Computed values

Crystal, Space group, Functional, Volume [Å³/atom], experiment
VMoCl6, F222, r2SCAN+U+rVV10, 24, -
HfAsPS2, P3m1, r2SCAN+rVV10, 23, -
CsNaBaO2, P-3m1, rev-vdW-DF2, 22, -
Cs2O2 (cesium peroxide), Cmce, DFT (r2SCAN), 26, Cs2O2 (Immm): volume = 26.11 Å³/atom (diffraction)
ZnBe3MnS5, P3m1, r2SCAN+rVV10, 17, -
FeHfO3, Cc, r2SCAN+U, 12, -
K3Cu2AgP2, C2/m, DFT (r2SCAN), 24, -
CsCr3Bi5, Amm2, DFT (r2SCAN), 32, -